crystal & symmetry & system & experiment & theory & remark & result \\
\hline
Na2SO4 & Cmcm & - & - & GGA-PBE & - & average electron effective mass 0.53 m0 \\
GeBi$_2$Te$_4$ & R$\bar{3}$m & As-for-Te substitution (As$_\text{Te}$) (6-fold site), 1-in-16 replacement & - & PET-OMat-S (machine-learned potential) & doubtful: it includes the strain energy of another functional's geometry & substitution energy 0.76 eV \\
VNiSi & F$\bar{4}$3m & - & - & PET-OMat-S (machine-learned potential) & - & modulus of rigidity (Hill average) 72.45 GPa; aggregate Young's modulus Y (VRH) 188.5 GPa; elastic constant C$_{11}$ 237.8 GPa; elastic constant C$_{12}$ 118.1 GPa; elastic constant C$_{44}$ 82.33 GPa; Hill-averaged Poisson ratio 0.301 \\
CdHgZnTe$_3$ & P3m1 & - & - & GGA-PBEsol & - & formation energy -0.30 eV atom⁻¹ \\
YScTa$_2$O$_8$ & P2 & - & - & GGA-PBE & - & cell parameter a 4.981 Å; b-axis lattice constant 5.777 Å; unit-cell parameter c 5.235 Å \\
Ga$_7$AlN$_8$ & Cm & Si-for-N substitution (Si$_\text{N}$) (site 2 of 6), 1-in-24 replacement & - & r2SCAN+D3(BJ) & - & cell spin magnetic moment 1 Bohr magnetons; maximum atom-resolved spin moment 0.169 Bohr magnetons \\
Na$_2$PtH$_6$ (110) surface & Fm$\bar{3}$m & 5.1 Å thick film & - & HSE06@PBE & - & calculated direct band gap 5.268 eV \\
InAlN$_2$ & R$\bar{3}$m & O-for-N substitution (O$_\text{N}$), 1-in-14 replacement & Al0.5In0.5N (alloy, wurtzite, P63mc): optical gap = 2.56 eV (film, sputtered on sapphire, degenerate n-type 10^20-10^21 cm-3, Burstein-Moss shifted) & PBE+D3 & - & calculated largest gap near E$_F$ 1.346 eV; calculated HOMO-LUMO energy gap ΔE$_{HL}$ 0.000 eV \\
Cu$_2$Al$_3$ & P$\bar{3}$m1 & - & - & revPBE & - & DOS near E$_F$ (about ±0.2 eV) 0.276 states/eV per atom \\
L12-ordered Fe$_3$Pt & - & - & ordered moment = 2.7 μB (for Fe) & GGA-PBE & - & DOS near E$_F$ (about ±0.2 eV) 1.007 states/eV per atom; spin polarization near the Fermi level -64.55 %; maximum atom-resolved spin moment 2.682 Bohr magnetons \\
Cd$_2$Zn$_3$O$_5$ & I$\bar{4}$m2 & - & - & GGA-PBEsol & - & cell parameter a 3.333 Å; unit-cell parameter c 24.05 Å \\
LiZn & Pm$\bar{3}$m & - & - & GGA-PBEsol & - & formation energy -0.11 eV atom⁻¹ \\